{"compound": "KHgSb", "space_group": "#194", "method": "HSE03", "theoretical bandgap [eV]": 0.0, "experiment": "band gap 0.2 eV (roughly, an indirect gap, at 10 K, by angle-resolved photoemission, on a single crystal)"}